Computed values

| Compound | Symmetry | Case | observed | Method | V/N [A^3/atom] |
|---|---|---|---|---|---|
| lithium tantalum niobium oxide Li2TaNbO6 | C2 | +2% biaxial strain in the (100) plane | - | SevenNet-0 (machine-learned potential) | 12.9 |
| magnesium zinc tin oxide Mg3ZnSn2O8 | R-3m | +0.8% uniaxial strain along [0001] | - | GGA-PBEsol | 11.4 |
| Li2PdH4 | I4/mmm | - | - | DFT-LDA | 8.7 |
| K-Mg-Bi compound KMgBi | P4/nmm | - | - | r2SCAN meta-GGA | 33.6 |
| Li-Ni-Zn compound LiNiZn2 | Fm-3m | - | - | GGA-PBEsol | 12.1 |
| vanadium tungsten molybdenum silicide VWMoSi6 | Fmm2 | - | - | PET-MAD-S 1.6 (machine-learned potential) | 13.0 |
| Sn2GeSiO8 | Cmmm | - | - | MACE-MPA-0 (machine-learned potential) | 10.6 |
| Na3As-type Rb3Sb | - | -2.4% biaxial strain in the (0001) plane | - | GGA-PBEsol | 45.7 |
| Ce2SnSiO8 | I-4m2 | -2% biaxial strain in the (110) plane | - | GGA-PBE | 14.1 |
| platinum nickel germanide PtNiGe2 | Pmn21 | -0.5% biaxial strain in the (001) plane | - | GGA-PBEsol | 14.7 |
| Y2Sc2InN5 | I4mm | -1% biaxial strain in the (001) plane | - | GGA-PBE | 13.2 |
| gallium indium nitride Ga2InN3 | R3 | - | - | AM05 | 12.9 |
| In2GaAlSb4 | I-4 | - | - | GGA-PBEsol | 31.5 |
| hcp Mg | P63/mmc | - | volume = 23.24 Å³/atom (diffraction) | GGA-PBE | 22.9 |
| LaTi2SbO6 | Cm | at 8 GPa | - | AM05 | 11.6 |
| HgCd2S2Se | P3m1 | - | - | GGA-PBEsol | 26.2 |